compound	symmetry	system	method	remark	result	experiment
In-Ga-O in the amorphous phase (In:Ga at. ratio 3:1)	-	13 O atoms (those within 4 Å of the defect) at an O vacancy (charge +2; the missing O was bonded to 3 In and 1 Ga; nearest metals In at 2.0 Å, In at 2.0 Å, Ga at 2.2 Å, In at 2.6 Å and Ga at 3.7 Å)	r2SCAN	not checked against measurements; a learned potential made the glass; without the cell's charged background, about 0.2 eV higher per unit of positive charge	average O 1s XPS binding-energy shift (initial-state approximation, referenced to the same atoms without the defect) 0.12 eV	-
IrCl3/Zn(C2H5)2 thermal ALD process for Ir on Ir(111)	-	doses: 10 Pa for 2 s then 100 Pa for 10 s, with 5 s purges	a mean-field microkinetic model on r²SCAN+rVV10//rev-vdW-DF2 (worse than guessing on published processes)	this model missed its lab check; the cycles deposit an excess of the co-reactant's metal, with solid C favoured; the co-reactant alone keeps depositing its own metal	net number of Ir atoms deposited per unit area per cycle at 100 °C 0.14 atoms/nm²	-
Ag3Sn	Pmmn	D0ₐ type, lattice parameters ordered b < c < a	PBEsol	-	lattice parameter a 5.950 Å; cell parameter along the b axis 4.762 Å; lattice constant c 5.133 Å	a = 4.78, b = 5.968, c = 5.184 Å (diffraction, on the paper's own axes)
interstitial C near the interface of Al2O3 on 4H-SiC(0001)	-	0.6 Å into the amorphous Al2O3 from interface 2, the C face, (000-1), of 4H-SiC against Al2O3, bonded to 1 C + 1 O at charge +2, bonded to 1 Al + 1 C + 1 O at charge -4	TASK	one site in one model; includes a wider rearrangement of the stack; not converged with the cell's size; the same calculation in HSE06 missed its lab check	effective Hubbard correlation energy U of the defect at charge -1 -1.89 eV; effective Hubbard correlation energy U of the defect at charge -2 0.50 eV; effective Hubbard correlation energy U of the defect at charge -3 -0.21 eV	-
B on Ge's site with added H near the interface of GeO2 on Ge(001)	-	3.6 Å into the Ge from interface 1	HSE06	one site in one model; not checked against measurements	Eb (positive if bound) vs. H_i at a depth of 6.3 Å in Ge, at EF = Ev(Ge) 1.01 eV; energy required to move the bound H to an interstitial site 6.3 Å into the Ge when the Fermi level lies at mid-gap of Ge 1.01 eV; H binding energy referenced to an interstitial site 6.3 Å inside the Ge (Fermi energy at the CBM of Ge, positive if favorable) 0.54 eV	-
one chlorine atom introduced into the amorphous Ta50N32O18 structure	-	in one cell, at the most stable site, with nearby atoms Ta 2.56, Ta 2.58, O 2.78, O 2.90, O 2.91, Ta 3.13 Å away, without zero-point energy	r2SCAN	not checked against measurements; a most stable site has a host atom moved to another place, and a lower one may have been missed; a learned potential made the glass	solution energy E_sol at the lowest-energy site (per atom, referenced to Cl2 gas) -1.96 eV	-
interstitial O atom in the vicinity of the a-HfO2/a-In2O3 interface	-	1.7 Å into the amorphous HfO2 from interface 2, bonded to 2 In + 1 O at charge +2, bonded to 2 Hf + 1 In at charge -2	HISS	one site in one model; a metastable level in HSE06; includes a wider rearrangement of the stack; the defect moves or rebonds away from this site; not converged with the cell's size; the same calculation in HSE06 missed its lab check	Fermi level above the amorphous In2O3 VBM at which charge states -1 and -2 have equal formation energy 1.54 eV	-
a free-standing (100) film of 8 cation layers cut from tetragonal (P42/nmc) HfO2	-	indexed on a 3.6 × 3.6 × 5.2 Å cell, with 1 × (O replaced by NH) on each face per 37 Å² cell	r²SCAN+rVV10	not checked against measurements; it may have no barrier to the lower form; only metastable	effective co-ordination number of cation layer 3, counting inwards from each face and averaging the two 7.2	-
PH3 adsorbed on Al/Cu-terminated θ-CuAl2(101)	-	-	optB88-vdW//rev-vdW-DF2	the same calculation in rev-vdW-DF2 missed its lab check on binding energies	G_ads (harmonic), 10 Pa, 200 °C 0.58 eV; G_ads (harmonic), 10 Pa, 300 °C 0.81 eV; G_ads (harmonic), 10 Pa, 400 °C 1.03 eV	-
monoclinic ZrO2	P21/c	Co migration by the interstitial mechanism, path: the lowest for long-range travel along one line, charge +2	HSE06	a change of spin could lower the barrier; a rival form or path lies close; the supercell may bias an open shell's anisotropy; not checked against measurements	biaxial strain sensitivity of the activation energy for migration, (001) plane, tension positive -108 meV/%; strain coefficient of the migration energy under uniaxial tension along [100] 2 meV/%	-
adsorbate-free Cu(111)	-	surface Cu atom (bonded to H and 9 Cu; 0.1 Å above the adsorbate-free surface's top heavy atom; one of 3 alike) beside the adsorbed product of the step B2H6 → H* + B2H5* (B2H6 dissociates at its B-H bond), coverage = 1.14/nm2	r²SCAN+rVV10	the product may have lower forms	interatomic distance between bonded Cu and H atoms 1.73 Å; shortest Cu–Cu bond 2.50 Å; largest bonded Cu–Cu distance 2.55 Å	-
monoclinic (P21/c) HfO2 with Al on 3.12% of the cation sites and H on 1.56% of the anion sites	-	stress-free, one quasi-random Hf31AlO63H cell	HSE06	not checked against measurements	theoretical band-gap energy (counting any defect levels) 5.65 eV	-